- eta-AuSn4 in Ccce, -1.5% biaxial strain in the (001) plane: PET-OMAD-S (machine-learned potential) volume per atom 24.5 A^3/atom; vs experiment: unstrained AuSn4 (Aea2): volume 24.84 Å³/atom (diffraction)
- O2Si in C2, biaxially strained by +2% in the (001) plane, cell otherwise fixed: Tersoff (force field) strain-induced change in total energy 6.808 meV atom⁻¹, mean biaxial stress (tension positive) 2.870 GPa
- TiNbMo2 in Imm2, -2.25% biaxial strain in the (001) plane: PBE longest Ti–neighbour distance in the first coordination sphere 3.190 Å, ε⊥ (normal to the (001) plane) 2.220 %
- Ga3AsSb2 in I-4m2: optB88-vdW (remark: doubtful: it includes the strain energy of another functional's geometry) heat of formation -0.18 eV atom⁻¹
- AlC4Hf2Ti in Pmmm, uniaxial strain ε = -0.5% along [100]: BLYP mean density of states in a window of roughly ±0.2 eV centred on EF 0.325 states/eV per atom
- NaAuBr2 in R-3m: PBEsol volume per atom 24.4 A^3/atom
- NbO4Sc in P-4m2: PBE calculated electronic band gap 1.89 eV; vs experiment: NbO4Sc (monoclinic wolframite-type, P2/c): band gap 4.8 eV (powder, UV-vis diffuse reflectance)
- Cd2SeTe in P-4m2: PBEsol C33 56.44 GPa, C44 20.20 GPa
- AgCl2Na in R-3m: PBE0 calculated electronic band gap 4.83 eV
- N4Sn3 in P31c: PBEsol density 5.786 g/cm^3, nearest-neighbor distance averaged over all atoms 2.030 Å, unit-cell parameter a 9.105 Å, c lattice constant 6.590 Å, mean bond length between the Sn site and its 4 nearest neighbours 2.041 Å; vs experiment: N4Sn3 (γ, spinel, Fd-3m): density 7.42 g/cm³
- SnReSe4 in P3m1: rev-vdW-DF2 volume per atom 23.5 A^3/atom
- In2GaAlO6 in R3: PBE direction-averaged hole mass mh (harmonic mean) 1.950 m_0
- LaTe in Fm-3m, using the LaSe cell parameters: PBE bulk modulus B 116 GPa; vs experiment: unstrained LaTe (Fm-3m): bulk modulus 60.6 GPa
- BaCrSb2 in I4/mmm, uniaxial strain ε = -0.75% along [001]: PET-OMat-S (machine-learned potential) volume per atom 31.1 A^3/atom
- LiAuPbN2 in P-4m2: PBEsol (remark: without LO-TO splitting) highest-frequency Γ mode without LO–TO splitting 463 cm-1
- Ge2SSe in P21/m, uniaxial strain ε = -0.75% along [010]: LDA direction-averaged hole mass mh (harmonic mean) 0.366 m_0, strain-induced change in total energy 0.289 meV atom⁻¹, uniaxial stress (+ tensile, − compressive) -0.558 GPa
- Bi3SbTe6, two-dimensional (2D) nanosheet, ε_biax = -1.2% in plane: PBEsol nearest-neighbor distance averaged over all atoms 3.028 Å, separation of the outermost nuclei along the surface normal 7.580 Å, minimum first-shell distance around Sb 2.935 Å, longest Sb–neighbour distance in the first coordination sphere 3.179 Å
- PdPtTe4O10 in P-1: LDA (remark: doubtful: the gap is so narrow that the bands may be inverted) CBM effective mass 1.58 m_0
- Bi2O6Sr in P-31m, uniaxial strain ε = +3% along [0001]: PBEsol ⟨ε⊥⟩ -0.527 %
- CN2Ta3 in R32: LDA mean density of states in a window of roughly ±0.2 eV centred on EF 0.430 states/eV per atom
- PtS4Sn in P2/m: PBE+D3(BJ) direction-averaged hole mass mh (harmonic mean) 0.504 m_0
- Si4TiW2Zr in Pmm2, using the TiW2NbSi4 cell parameters: LDA mean density of states in a window of roughly ±0.2 eV centred on EF 0.465 states/eV per atom
- Co8Sm3Sn4 in P63mc: PBE volume per atom 17.5 A^3/atom
- CeZn5 in P6/mmm, biaxially strained by +2.4% in the (11-20) plane, cell otherwise fixed: PBE (remark: doubtful: the pseudopotential, basis or grid may have caused an error) total magnetic moment per atom 0.18 μB/atom
- MgZnO2 in P3m1, +1.5% uniaxial strain along [11-20]: PBE0 calculated electronic band gap 4.18 eV; vs experiment: Mg0.5Zn0.5O (alloy): band gap 4.5 eV (film, metastable solid solution)
- Mg2SeTe in R3m: PBEsol density 3.578 g/cm^3, nearest-neighbor distance averaged over all atoms 2.628 Å, unit-cell parameter a 4.370 Å, c lattice constant 21.48 Å, mean bond length between the Mg site and its 4 nearest neighbours 2.683 Å
- BiMn2VO7 in Cm, +2% biaxial strain in the (001) plane, other dimensions held: LAK largest local spin magnetic moment μ_spin 3.792 Bohr magnetons
- O3-NaO2Sc in R-3m, biaxially strained by +3% in the (0001) plane, cell otherwise fixed: PBE strain-induced change in total energy 20.30 meV atom⁻¹, mean biaxial stress (tension positive) 8.723 GPa
- monoclinic Ga2S3 in Cc: PBE0@PBE calculated min. direct gap 3.463 eV; vs experiment: band gap 2.8 eV
- MoSe4Sn in P3m1: vdW-DF (remark: without LO-TO splitting) highest-frequency Γ mode without LO–TO splitting 254 cm-1
- anatase (O2Ti): PBEsol unit-cell parameter a 3.773 Å, c lattice constant 9.565 Å, density 3.896 g/cm^3, nearest-neighbor distance averaged over all atoms 1.930 Å; vs experiment: a = 3.784, c = 9.515 Å (298 K, diffraction), density 3.9 g/cm³ (anatase, theoretical density)
- MgSe2Zn in R-3m, uniaxial strain ε = +1% along [0001]: PET-OMat-S (machine-learned potential) lowest optical-branch frequency at the BZ center (negative for an imaginary mode) 37.87 cm-1